Simulation summary

[r²SCAN+rVV10] MgZn3Se4 [P-43m]: bulk modulus K = 63 GPa
[r²SCAN+rVV10] MoSbAs22Te12Se24 [Pm, monoclinic]: bulk modulus K = 27 GPa
[r²SCAN+rVV10] LiPdIn2 [Fm-3m, cubic]: bulk modulus K = 87 GPa
[r²SCAN] ZrTi3O8 [C2/c, monoclinic]: bulk modulus K = 187 GPa
[r²SCAN] Cu3S2 [P-42_1m, tetragonal]: bulk modulus K = 101 GPa
[r²SCAN] ScTi6C3O6 [P-31m]: bulk modulus K = 177 GPa
[r²SCAN+rVV10] gallium sesquisulfide [Cmc2_1, orthorhombic]: bulk modulus K = 27 GPa [experiment: Ga2S3 (Cc): bulk modulus = 49 GPa (powder, high-pressure X-ray diffraction data of Lai et al.)]
[r²SCAN] Na4Pd7Ga6 [Im-3m, cubic]: bulk modulus K = 83 GPa
[r²SCAN] Hf2TlB3 [P-6m2, hexagonal]: bulk modulus K = 160 GPa
[r²SCAN] Mn3Rh4Pd2Ga2Ge [P2_1/m, monoclinic]: bulk modulus K = 176 GPa
[r²SCAN] Ca2YTh3Sb6 [P-31m, trigonal]: bulk modulus K = 58 GPa
[r²SCAN] dinickel trioxide [R-3c, rhombohedral]: bulk modulus K = 235 GPa
[r²SCAN] NbO [Pm-3m]: bulk modulus K = 260 GPa
[r²SCAN+rVV10] Sc3TaC3 [P2_1/m, monoclinic]: bulk modulus K = 153 GPa
[r²SCAN] cobalt diantimonide [P2_1/c, monoclinic]: bulk modulus K = 101 GPa
[r²SCAN] YTa2O5N [Pnma]: bulk modulus K = 192 GPa